Task: estimate the PET-OMat-S (machine-learned potential) result for MnP-type MoAs.
Answer: atomic volume 16.5 Å³/atom

Task: estimate the GGA-PBE result for InSb.
Answer: bulk modulus 37 GPa
Experiment gives it a bulk modulus of 47 GPa (zincblende).

Q: What does r²SCAN give for Al on the Ge site (AlGe) in Ru$_2$GeSi in #123 (1 in 8)?
A: The DOS within ~0.4 eV of E$_F$ is 0.162 states/eV per atom.

Task: estimate the GGA-PBE result for neutral interstitial H (H$_\text{i}$) in rock-salt TlBr (32-atom cell).
Answer: total spin magnetic moment of the cell 1 μ_B

Task: estimate the GGA-PBEsol result for a TaVC$_2$(110) slab in #123 (10.8 Å film).
Answer: average nearest-neighbor distance 2.086 Å, film thickness measured between the outermost atomic centers 8.719 Å and closest atom–atom distance 1.965 Å

Task: estimate the LDA result for a two-dimensional (2D) nanosheet of ScBiSb$_2$Se$_2$Te$_4$ (remark: doubtful).
Answer: electron affinity 4.90 eV

Q: What does GGA-PBE give for a neutral vacancy on the Cd sublattice (VCd) (site 1 of 4) in Cd$_4$S$_3$Se in #156 (32-atom cell) (remark: doubtful)?
A: The total spin magnetic moment of the cell is 0.202 μ_B and the highest spin moment of any atom is 0.069 μ_B.

Task: estimate the EAM (force field) result for a Re(0001) slab in #194 (15.7 Å film).
Answer: specific surface energy 2.25 J/m²

Q: What does GGA-PBE give for γ-CuTi in #129?
A: The atomic volume is 14.4 Å³/atom.
When CuTi (P4/nmm) is measured, the volume is 14.22 Å³/atom (diffraction).

Task: estimate the r²SCAN result for a neutral vacancy on the B sublattice (VB) (next to 3 N and 1 P) in B$_2$NP in #160 (28-atom cell).
Answer: computed largest energy gap near the Fermi level 0.489 eV and computed ε(lowest unoccupied) − ε(highest occupied) 0.000 eV

Task: estimate the GGA-PBE result for N substituting for O (site 2 of 4) in YTaO4 in P21 (1 in 16).
Answer: length of lattice vector a 5.189 Å, b lattice parameter 5.238 Å, cell length c 5.478 Å, average distance from the dopant site to its 2 nearest neighbors 2.079 Å and ΔV$_{atom}$/V$_{atom}$ 1.104 %

Task: estimate the GGA-PBE result for a Pb$_2$SSe(11-20) slab in #166 (4.2 Å film).
Answer: electron affinity 3.14 eV

Task: estimate the RPBE result for a neutral vacancy on the Zr sublattice (VZr) (site 2 of 3) in ZrSiC$_2$ in #156 (36-atom cell, from the pure elements) (remark: doubtful: it includes the strain energy of another functional's geometry).
Answer: energy of formation 7.19 eV

Q: What does HSE06@PBE give for a Cd$_3$SSe$_2$(100) slab in #44 (8.6 Å film)?
A: The electron affinity is 4.12 eV.

Q: What does GGA-PBEsol give for the (100) surface of RbTlO in P4/nmm (10.2 Å film)?
A: The average nearest-neighbor distance is 2.283 Å, the film thickness measured between the outermost atomic centers is 7.593 Å and the closest atom–atom distance is 2.055 Å.

Task: estimate the PBE+D4 result for a sheet of Bi2Te3 in R-3m (3 layers).
Answer: cleavage energy E$_{cl}$ 0.44 J/m²